First-principles data

## CrMnCo4Al2 (R-3m)
HSE06 results
magnetization M: 1.12 Bohr magnetons per atom

## UMn2Ge2 (I4/mmm)
AM05 results
magnetization M: 1.14 Bohr magnetons per atom
lab value: saturation moment per atom 1.23 μB (single crystal, pulsed-field magnetisation along the easy c axis)

## TiWMoCo (Imm2)
LDA results
magnetization M: 0.18 Bohr magnetons per atom

## AgCrTe2 (Cm)
PBEsol results
remark: not the ground state
magnetization M: 0.00 Bohr magnetons per atom